NiRuNbW [Pmmm, no. 47] / PBEsol / Poisson's ratio (Hill average): 0.332 / longitudinal speed of sound in a polycrystal: 5.608 km/s / transverse speed of sound in a polycrystal: 2.815 km/s / elastic Debye temperature: 388.9 K
Zr<sub>2</sub>VSe<sub>2</sub>S<sub>4</sub> [C2/m, no. 12] / rVV10 / Poisson's ratio (Hill average): 0.261
Ti4BN3 [Pm-3m] / HSE06 / Poisson's ratio (Hill average): 0.212 / longitudinal speed of sound in a polycrystal: 10.23 km/s / transverse speed of sound in a polycrystal: 6.190 km/s / elastic Debye temperature: 955.1 K
InY<sub>3</sub>N [Pm-3m, no. 221] / BEEF-vdW / Poisson's ratio (Hill average): 0.201 / longitudinal speed of sound in a polycrystal: 5.423 km/s / transverse speed of sound in a polycrystal: 3.316 km/s / elastic Debye temperature: 386.2 K
pyrite-type MgSe<sub>2</sub> / LDA / Poisson's ratio (Hill average): 0.270 / longitudinal speed of sound in a polycrystal: 4.667 km/s / transverse speed of sound in a polycrystal: 2.618 km/s / elastic Debye temperature: 312.2 K
Fr<sub>4</sub>ClBr<sub>3</sub> [Pm-3m, no. 221] / HSE06 / Poisson's ratio (Hill average): 0.297 / longitudinal speed of sound in a polycrystal: 1.942 km/s / transverse speed of sound in a polycrystal: 1.044 km/s / elastic Debye temperature: 93.48 K
PtIrFeV [Pmmm, no. 47] / r2SCAN (remark: doubtful) / Poisson's ratio (Hill average): 0.258 / longitudinal speed of sound in a polycrystal: 5.313 km/s / transverse speed of sound in a polycrystal: 3.036 km/s / elastic Debye temperature: 419.2 K
InCuAg<sub>2</sub> [Pmmm, no. 47] / PBEsol / Poisson's ratio (Hill average): 0.381 / longitudinal speed of sound in a polycrystal: 3.892 km/s / transverse speed of sound in a polycrystal: 1.705 km/s / elastic Debye temperature: 225.4 K
Ni<sub>2</sub>La<sub>2</sub>O<sub>3</sub>N [Fmmm, no. 69] / PBEsol / Poisson's ratio (Hill average): 0.288 / longitudinal speed of sound in a polycrystal: 6.146 km/s / transverse speed of sound in a polycrystal: 3.356 km/s / elastic Debye temperature: 477.8 K
Pt<sub>4</sub>YMg [F-43m, no. 216] / HSEsol / Poisson's ratio (Hill average): 0.339 / longitudinal speed of sound in a polycrystal: 4.440 km/s / transverse speed of sound in a polycrystal: 2.191 km/s / elastic Debye temperature: 282.6 K
RuCs<sub>2</sub>Br<sub>5</sub>Cl [I4mm, no. 107] / PBEsol / Poisson's ratio (Hill average): 0.277 / longitudinal speed of sound in a polycrystal: 2.083 km/s / transverse speed of sound in a polycrystal: 1.157 km/s / elastic Debye temperature: 120.9 K
TaHf<sub>3</sub>N [Pm-3m, no. 221] / PBEsol / Poisson's ratio (Hill average): 0.258 / longitudinal speed of sound in a polycrystal: 4.768 km/s / transverse speed of sound in a polycrystal: 2.724 km/s / elastic Debye temperature: 349.9 K
BiInTi<sub>6</sub> [Pm-3, no. 200] / r2SCAN / Poisson's ratio (Hill average): 0.387 / longitudinal speed of sound in a polycrystal: 4.694 km/s / transverse speed of sound in a polycrystal: 2.012 km/s / elastic Debye temperature: 257.0 K
MoTiNb<sub>2</sub> [C2/m, no. 12] / PBEsol / Poisson's ratio (Hill average): 0.389 / longitudinal speed of sound in a polycrystal: 5.434 km/s / transverse speed of sound in a polycrystal: 2.318 km/s / elastic Debye temperature: 306.5 K; vs experiment: MoTiNb2 (alloy, Im-3m): Debye temperature = 322 K (calorimetric, T^3 term of low-temperature heat capacity)
Ag<sub>5</sub>Sc [F-43m, no. 216] / PBEsol / Poisson's ratio (Hill average): 0.359 / longitudinal speed of sound in a polycrystal: 4.121 km/s / transverse speed of sound in a polycrystal: 1.930 km/s / elastic Debye temperature: 246.5 K
vacancy-ordered double perovskite cesium tellurium iodide / PBEsol / Poisson's ratio (Hill average): 0.282 / longitudinal speed of sound in a polycrystal: 2.006 km/s / transverse speed of sound in a polycrystal: 1.106 km/s / elastic Debye temperature: 104.4 K